1. TiZrSnC (P-6m2): HSE06 volume 16.2 Å³ per atom
2. TiTaNbIr (F-43m): r2SCAN+SOC volume 16.2 Å³ per atom
3. Ni3Sn (I4/mmm): SOGGA volume 12.3 Å³ per atom [expt.: Ni3Sn (Fm-3m): volume 13.37 Å³/atom (diffraction)]
4. Ba2Ti3MnAs4O2 (Fmmm): PET-OMat-S (machine-learned potential) volume 20.4 Å³ per atom
5. rhombohedral Mg3Zn2S3Se2 (R3m, No. 160), pressure: 1 GPa: CHGNet 0.3.0 (machine-learned potential) volume 23.1 Å³ per atom
6. rhombohedral Na2ScInCl6 (R3, No. 146): r2SCAN+SOC volume 27.0 Å³ per atom
7. monoclinic CsK3Zn2Se4 (Cm, No. 8): PBEsol volume 30.4 Å³ per atom
8. Li7TaO6 (R3): MACE-MPA-0+D3(BJ) (machine-learned potential) volume 9.2 Å³ per atom
9. pyrochlore Lu2Ti2O7, (001) in-plane biaxial strain of -0.5%: r2SCAN volume 11.3 Å³ per atom
10. Ga3PAs2 (I4/mmm): MACE-MPA-0 (machine-learned potential) volume 18.2 Å³ per atom
11. rhombohedral YNaSTe (R3m, No. 160): PBEsol volume 26.9 Å³ per atom
12. orthorhombic CdZn3Se3Te (Pmm2, No. 25), uniaxial [010] strain of +1.2%: PET-OMat-S (machine-learned potential) volume 26.7 Å³ per atom